compound & space group & case & measured & functional & calculated E$_g$ [eV] \\
\hline
tetragonal Nb$_6$TlIn & No. 115 & periodic 2/2 multilayer & - & PBEsol & 0.00 \\
SnS & P21/m & - & SnS (orthorhombic layered, Pnma): band gap = 1.15 eV (80 K, optical absorption) & evGW0@r²SCAN & 0.67 \\
GeP & - & sheet, two layers, parallel, P over a deeper P & - & HSE06+D3 & 1.52 \\
monoclinic ordered CoSi$_{0.5}$Ge$_{0.5}$ & No. 6 & periodic 4/4 multilayer & - & PBEsol & 0.00 \\
tetragonal Ti$_2$CrWMn$_2$ & No. 99 & periodic 1/1 multilayer & - & r2SCAN & 0.00 \\
orthorhombic CuAgSc$_2$S$_4$ & No. 17 & periodic 2/2 multilayer & - & HSE12s & 2.60 \\
tetragonal PtNiGe & No. 129 & - & - & PBEsol+DMFT & 0.00 \\
tetragonal ZnSiSb$_2$ & No. 122 & - & - & M06-2X & 3.06 \\
monoclinic Zr$_8$TeSe$_2$S & No. 8 & periodic 1/1 multilayer & - & HSE06 & 0.00 \\
Ti3Sn & Cmcm & - & - & HISS+SOC & 0.00 \\
trigonal Ti$_2$Ni$_3$CuGa$_2$ & No. 156 & - & - & r²SCAN-L & 0.00 \\
Mn$_2$Ga$_2$Se$_5$ & - & sheet, two stacked monolayers, same orientation, selenium above deeper-lying selenium & - & BEEF-vdW & 0.00 \\
Co2AsTe2 & - & sheet & - & HISS+SOC & 0.00 \\
Ca$_2$In$_2$S$_5$ & - & sheet, bilayer, 180° twist, S on top of S & - & evGW0@PBEsol & 2.39 \\
chalcopyrite MgSiAs2 & I-42d & - & band gap = 1.83 eV & r²SCANh & 1.97 \\
TaNi2Al & Fm-3m & - & band gap = 0 eV (Heusler, a metal, no gap) & LDA & 0.00 \\
tetragonal Zr$_8$NiPtGa$_2$ & No. 89 & - & - & PBEsol & 0.00 \\
rhombohedral Ca$_4$Co$_3$Ir$_3$Pb$_2$ & No. 166 & periodic 1/1 multilayer & - & PBEsol & 0.00 \\
tetragonal ordered Sn$_{0.5}$Ge$_{0.5}$S$_2$ & No. 82 & periodic 1/1 multilayer & - & GLLB-SC & 3.84 \\
rhombohedral Hf$_2$CSe & No. 160 & - & - & HSE06 & 0.00 \\
monoclinic HfTiZnN & No. 10 & periodic 1/1 multilayer & - & PBEsol & 0.00 \\
Ta3Pt & Pm-3n & - & band gap = 0 eV (A15, a metal, no gap) & HSE06 & 0.00 \\
tetragonal Ba$_2$Mg$_4$Au$_2$ZnCd & No. 99 & periodic 1/1 multilayer & - & HSE06 & 0.00 \\
trigonal K$_6$OSe$_2$ & No. 164 & - & - & mTASK & 5.70 \\